{"compound": "Au3AsSe3", "space_group": "R3c", "method": "r2SCAN+rVV10", "volume per atom [Å³ per atom]": 23}
{"compound": "KAs₄O₆Br", "space_group": "#191", "method": "rev-vdW-DF2", "volume per atom [Å³ per atom]": 18, "expt.": "volume = 17.86 Å³/atom (diffraction)"}